compound & space group & case & theory & remark & result & measured \\
\hline
LaScO3 & P2_1/m, no. 11 & neutral vacant lanthanum site, 30-atom cell & HSE06 hybrid DFT & - & calculated width of the largest electronic gap close to EF 2.899 eV; calculated ε(lowest unoccupied) − ε(highest occupied) 1.786 eV; total magnetization of the cell 3 μB; largest on-site spin moment 0.825 μB & undoped LaScO3 (Pnma): band gap = 6.0 eV (onset of optical conductivity) \\
Sc2S3 & Fddd & Co substituting for Sc (site 2 of 2), 1 in 16 & r2SCAN meta-GGA & - & calculated width of the largest electronic gap close to EF 0.831 eV; calculated ε(lowest unoccupied) − ε(highest occupied) 0.831 eV & undoped Sc2S3 (Fddd): band gap = 2.8 eV \\
KAgSe & P4/nmm, no. 129 & - & HSE06 hybrid DFT & - & calculated width of the largest electronic gap close to EF 1.419 eV; calculated ε(lowest unoccupied) − ε(highest occupied) 1.419 eV & - \\
Na2CaP2O7 & P-1, no. 2 & neutral vacant sodium site (6-fold site), 48-atom cell & HSE06 hybrid DFT & - & calculated width of the largest electronic gap close to EF 6.549 eV; calculated ε(lowest unoccupied) − ε(highest occupied) 0.060 eV; total magnetization of the cell 1 μB; largest on-site spin moment 0.183 μB & - \\
MgTa2O6 & P42/mnm & Sb substituting for Ta, 1 in 8 & DFT (PBEsol) & - & calculated width of the largest electronic gap close to EF 2.791 eV; calculated ε(lowest unoccupied) − ε(highest occupied) 2.791 eV & undoped MgTa2O6 (P42/mnm): band gap = 4.28 eV (absorption edge in optical transmission) \\
Ba2LaRuO6 & P-1, no. 2 & oxygen-site selenium (site 3 of 3), 1 in 24 & r2SCAN+D3(BJ)-ATM & not the ground state & calculated width of the largest electronic gap close to EF 0.912 eV; calculated ε(lowest unoccupied) − ε(highest occupied) 0.912 eV & - \\
Cu3AsS4 & Pmn21 & Pb substituting for Cu (site 1 of 2), 1 in 12 & optB88-vdW & - & calculated width of the largest electronic gap close to EF 0.579 eV; calculated ε(lowest unoccupied) − ε(highest occupied) 0.000 eV & undoped Cu3AsS4 (Pmn21): band gap = 1.24 eV \\
wurtz-stannite Cu2HgSiS4 & - & mercury-site tin, 1 in 4 & r2SCAN+rVV10 & - & calculated width of the largest electronic gap close to EF 0.917 eV; calculated ε(lowest unoccupied) − ε(highest occupied) 0.917 eV & - \\
tetragonal SrTiO3 & - & - & MS1 & - & calculated width of the largest electronic gap close to EF 2.406 eV; calculated ε(lowest unoccupied) − ε(highest occupied) 2.406 eV & band gap = 3.2 eV (single crystal, 4.2 K, spectroscopic ellipsometry) \\
SiO2 & P6_322, no. 182 & silicon-site chromium, 1 in 12 & HSE06 hybrid DFT & - & calculated width of the largest electronic gap close to EF 4.254 eV; calculated ε(lowest unoccupied) − ε(highest occupied) 4.254 eV; total magnetization of the cell 2 μB; largest on-site spin moment 1.600 μB & undoped SiO2 (phase not stated): band gap = 9.0 eV (300 K) \\
ordered ZrS1.5Se0.5 & C2/m, no. 12 & - & r2SCAN+D3(BJ) & - & calculated width of the largest electronic gap close to EF 0.929 eV; calculated ε(lowest unoccupied) − ε(highest occupied) 0.929 eV & - \\
S & P3_2, no. 145 & cobalt substitutional (site 2 of 2), 1 in 27 & GW (G₀W₀@r2SCAN) & - & calculated width of the largest electronic gap close to EF 2.011 eV; calculated ε(lowest unoccupied) − ε(highest occupied) 2.011 eV & undoped S (Fddd): band gap = 2.5 eV \\
Sr4Sn4O11 & Pm, no. 6 & tin-site silicon (5-fold site), 1 in 8 & evGW0@r2SCAN & - & calculated width of the largest electronic gap close to EF 2.828 eV; calculated ε(lowest unoccupied) − ε(highest occupied) 2.828 eV & - \\
Cd5HgTe6 & P1, no. 1 & neutral vacant tellurium site (site 2 of 6), 24-atom cell & HSE06 hybrid DFT & - & calculated width of the largest electronic gap close to EF 1.593 eV; calculated ε(lowest unoccupied) − ε(highest occupied) 1.593 eV & - \\
RuGaF6 & R-3 & - & M06 & doubtful & calculated width of the largest electronic gap close to EF 3.459 eV & - \\
Sr6S5Se & C2/m, no. 12 & strontium-site barium (site 1 of 2), 1 in 24 & DD-r2SCANH & - & calculated width of the largest electronic gap close to EF 4.231 eV; calculated ε(lowest unoccupied) − ε(highest occupied) 4.231 eV & - \\
LuBiO4 & C2/c, no. 15 & neutral interstitial helium atom, 24-atom cell & HSE06 hybrid DFT & - & calculated width of the largest electronic gap close to EF 3.167 eV; calculated ε(lowest unoccupied) − ε(highest occupied) 2.299 eV & - \\
KCdBiCl6 & P312, no. 149 & neutral interstitial fluorine atom, 27-atom cell & r2SCAN meta-GGA & - & calculated width of the largest electronic gap close to EF 3.040 eV; calculated ε(lowest unoccupied) − ε(highest occupied) 1.250 eV & - \\
RaAlO6I & P312, no. 149 & neutral oxygen self-interstitial, 27-atom cell & DD-r2SCANH & doubtful: the cell's symmetry or starting geometry may have kept it from a lower structure & calculated width of the largest electronic gap close to EF 2.861 eV; calculated ε(lowest unoccupied) − ε(highest occupied) 2.861 eV; total magnetization of the cell 2 μB; largest on-site spin moment 1.506 μB & - \\
MnBr2 & P6_3mc, no. 186 & neutral vacant manganese site, 24-atom cell & r2SCAN+rVV10 & - & calculated width of the largest electronic gap close to EF 1.742 eV; calculated ε(lowest unoccupied) − ε(highest occupied) 0.000 eV & MnBr2 (P-3m1): band gap = 5.1 eV (film, 2 layers, 1.7 K, scanning tunnelling spectroscopy) \\
ordered CdS0.6Se0.4 & Imm2, no. 44 & neutral interstitial oxygen atom, 30-atom cell & RS-DDH & - & calculated width of the largest electronic gap close to EF 1.650 eV; calculated ε(lowest unoccupied) − ε(highest occupied) 1.650 eV & - \\
zinc-blende AlP & F-43m, no. 216 & aluminum-site palladium, 1 in 27 & HSE06+SOC & doubtful & calculated width of the largest electronic gap close to EF 0.751 eV; calculated ε(lowest unoccupied) − ε(highest occupied) 0.751 eV; total magnetization of the cell 2.995 μB; largest on-site spin moment 0.820 μB & undoped AlP (zinc blende, F-43m): band gap = 2.43 eV (298 K) \\
2H-SnS2 & - & tin-site tellurium, 1 in 9 & GW (G₀W₀@r2SCAN) & - & calculated width of the largest electronic gap close to EF 1.848 eV; calculated ε(lowest unoccupied) − ε(highest occupied) 1.848 eV & SnS2 (P-3m1): band gap = 2.2 eV (n-type) \\
α-Li2O & - & - & HSE06 hybrid DFT & - & calculated width of the largest electronic gap close to EF 6.636 eV; calculated ε(lowest unoccupied) − ε(highest occupied) 6.636 eV & band gap = 8.0 eV \\
Ga8TeSe5S2 & P3m1, no. 156 & neutral vacant selenium site (site 5 of 5), 48-atom cell & SCAN0 & - & calculated width of the largest electronic gap close to EF 1.399 eV; calculated ε(lowest unoccupied) − ε(highest occupied) 1.399 eV & - \\
half-Heusler TiPtGe & F-43m & V substituting for Ge, 12.5% V & HSE06 hybrid DFT & - & calculated width of the largest electronic gap close to EF 1.227 eV; calculated ε(lowest unoccupied) − ε(highest occupied) 0.000 eV; total magnetization of the cell 1.007 μB; largest on-site spin moment 1.839 μB & - \\
GaSI & Pmn2_1, no. 31 & - & rVV10 & - & calculated width of the largest electronic gap close to EF 0.638 eV; calculated ε(lowest unoccupied) − ε(highest occupied) 0.638 eV & - \\
Mn2Ga2S5 & P-3m1, no. 164 & neutral interstitial hydrogen atom, 36-atom cell & HSE06 hybrid DFT & not the ground state & calculated width of the largest electronic gap close to EF 1.075 eV; calculated ε(lowest unoccupied) − ε(highest occupied) 0.000 eV; total magnetization of the cell 39 μB; largest on-site spin moment 4.503 μB & undoped Mn2Ga2S5 (P-3m1): band gap = 1.58 eV (powder, diffuse reflectance) \\
Ga3Al3P4As2 & P-4m2, no. 115 & gallium-site mercury (next to 4 As), 1 in 12 & DFT-LDA & - & calculated width of the largest electronic gap close to EF 0.804 eV; calculated ε(lowest unoccupied) − ε(highest occupied) 0.000 eV & - \\
Ag3PSe4 & P-43n, no. 218 & neutral interstitial oxygen atom, 32-atom cell & r2SCAN meta-GGA & - & calculated width of the largest electronic gap close to EF 0.550 eV; calculated ε(lowest unoccupied) − ε(highest occupied) 0.000 eV & - \\
Na2ScAgF6 & R3, no. 146 & neutral vacant sodium site (site 2 of 2), 30-atom cell & DD-RSH-CAM & doubtful & calculated width of the largest electronic gap close to EF 5.289 eV & - \\
GaAl4B3N8 & Cm, no. 8 & neutral nitrogen self-interstitial, 48-atom cell & DFT (PBEsol) & doubtful: the cell isn't fully relaxed & calculated width of the largest electronic gap close to EF 2.928 eV; calculated ε(lowest unoccupied) − ε(highest occupied) 0.560 eV & - \\